Calculated properties

With vdW-DF3-opt2, we obtain for B2 CoTi (Pm-3m, cubic) a lattice constant a of 2.955 Å. As measured, CoTi (Pm-3m) has a = 2.995 Å (CsCl type). With PBE0, we obtain for SmCsGeSe4 (P212121, orthorhombic) (remark: 4f levels left out) a calculated least direct gap of 3.33 eV. Experiment gives SmCsGeSe4 (P212121) a band gap of 2.2 eV.